We ran r²SCAN+rVV10 on CoCl2·2H2O [C2/m] and found that its magnetic moment is 0.00 μB/atom. When it is measured, the saturation moment per atom is 0.3333 μB (in a saturating field, 4 K, magnetization).
When SrMn2N2 [I4/mmm] is calculated with r2SCAN meta-GGA, the magnetic moment is 0.00 μB/atom.
When La5NiSnAs [Fmmm] is calculated with r2SCAN meta-GGA (remark: the magnetic order is undecided), the magnetic moment is 0.00 μB/atom.
When CrV(BO3)2 [R-3] is calculated with HSE06 hybrid DFT, the magnetic moment is 0.50 μB/atom.
When PbOs2O6 [P-1] is calculated with r2SCAN meta-GGA, the magnetic moment is 0.00 μB/atom.
When KAuH6 [R-3m] is calculated with r2SCAN meta-GGA, the magnetic moment is 0.00 μB/atom.
When CsBiGeS4 [P21] is calculated with r²SCAN+rVV10, the magnetic moment is 0.00 μB/atom.
When Tl2SnTe2 [Cm] is calculated with DFT-LDA, the magnetic moment is 0.00 μB/atom.